PET-OMat-S (machine-learned potential) gives LaPdSb2 (space group P4/nmm) a bulk modulus B_0 of 62 GPa.
PET-MAD-S 1.6 (machine-learned potential) gives ordered Ta0.5Nb0.5C (space group P-6m2) a bulk modulus B_0 of 229 GPa.
rev-vdW-DF2 gives hexagonal GaTe (space group P63/mmc) a bulk modulus B_0 of 24 GPa. As measured, GaTe (C2/m) has a bulk modulus of 30 GPa (lattice constants under pressure).
EAM (force field) predicts that Cu5Al3 (space group P-6m2) has a bulk modulus B_0 of 104 GPa.
r²SCAN predicts that Ga3As2P (space group I-4m2) has a bulk modulus B_0 of 77 GPa.
GGA-PBEsol predicts that SnN (space group Fm-3m) has a bulk modulus B_0 of 146 GPa.
PBE+D3(BJ) predicts that ordered In0.25Ga0.75Se (space group P3m1) has a bulk modulus B_0 of 30 GPa.
MACE-MPA-0 (machine-learned potential) predicts that Mn2Au3Ni3 (space group P-4m2) has a bulk modulus B_0 of 148 GPa.
GGA-PBEsol gives Hg6S5Se (space group P-4m2) a bulk modulus B_0 of 59 GPa.
r²SCAN predicts that beta-MoSi2 (space group P6222) has a bulk modulus B_0 of 222 GPa. As measured, MoSi2 (tetragonal, I4/mmm) has a bulk modulus of 193.5 GPa (about 96% dense, 6.041 g/cc).
PET-OMAD-S+D3(BJ) (machine-learned potential) gives zinc-blende ZnSe (space group F-43m) a bulk modulus B_0 of 67 GPa. In experiments on it, the bulk modulus is 62 GPa (zincblende, ultrasonic).
MACE-MPA-0 (machine-learned potential) gives HgZnSeTe (space group R3m) a bulk modulus B_0 of 41 GPa.
PET-OMat-S (machine-learned potential) predicts that InGaAlSb3 (space group P3m1) has a bulk modulus B_0 of 42 GPa.
PET-OMat-S (machine-learned potential) gives CuCoPtNi (space group Pmmm) a bulk modulus B_0 of 172 GPa.
SevenNet-0 (machine-learned potential) gives CsCl-type YIr a bulk modulus B_0 of 125 GPa.
PET-OMAD-S (machine-learned potential) predicts that HfWSi (space group Ima2) has a bulk modulus B_0 of 188 GPa.
PET-OMat-S (machine-learned potential) predicts that Fe2Pt3Ni3 (space group Pmmm) has a bulk modulus B_0 of 182 GPa.
SevenNet-l3i5 (machine-learned potential) predicts that CdS (space group F-43m) (in the CdSe lattice) has a bulk modulus B_0 of 27 GPa. Experiment gives unstrained CdS (P63mc) a bulk modulus of 60.7 GPa.
PET-OMAD-S (machine-learned potential) gives Ta2WMoP4 (space group Pmm2) a bulk modulus B_0 of 213 GPa.
GGA-PBEsol predicts that InGaAlN3 (space group P3m1) has a bulk modulus B_0 of 169 GPa.
SevenNet-0 (machine-learned potential) predicts that CoAl (space group Pm-3m) (in the RuAl lattice) has a bulk modulus B_0 of 68 GPa. Measurements on unstrained CoAl (Pm-3m) find a bulk modulus of 162 GPa.
GGA-PBEsol predicts that CuHf (space group Pm-3m) has a bulk modulus B_0 of 138 GPa.
PET-OMat-S (machine-learned potential) predicts that Co4B3 (space group C2/c) has a bulk modulus B_0 of 260 GPa.
PET-OMat-S (machine-learned potential) predicts that In4Ga3P6As (space group R3m) has a bulk modulus B_0 of 62 GPa.
PET-OMAD-S (machine-learned potential) gives full-Heusler LiPd2Si a bulk modulus B_0 of 153 GPa.
MACE-MPA-0 (machine-learned potential) gives PbGe7 (space group I-42m) a bulk modulus B_0 of 58 GPa.
PET-OMat-S (machine-learned potential) gives MgYAuCd (space group F-43m) a bulk modulus B_0 of 67 GPa.
LDA predicts that zinc-blende Si0.5Ge0.5 has a bulk modulus B_0 of 86 GPa.
PET-OMat-S+D3(BJ) (machine-learned potential) predicts that Sc2In2GaN5 (space group Cm) has a bulk modulus B_0 of 185 GPa.
PET-OMat-S (machine-learned potential) gives NaAsSe2 (space group R-3m) a bulk modulus B_0 of 40 GPa.
MACE-MPA-0 (machine-learned potential) gives c-ZrO2 a bulk modulus B_0 of 231 GPa. In the lab, ZrO2 (cubic, Fm-3m) shows a bulk modulus of 239 GPa (film, nanostructure, nanocrystalline, 5-10 nm grains, stabilizer-free, derived from indentation, nanoindentation).
PET-OMat-S (machine-learned potential) predicts that Ag6GeMoS8 (space group Pm) has a bulk modulus B_0 of 47 GPa.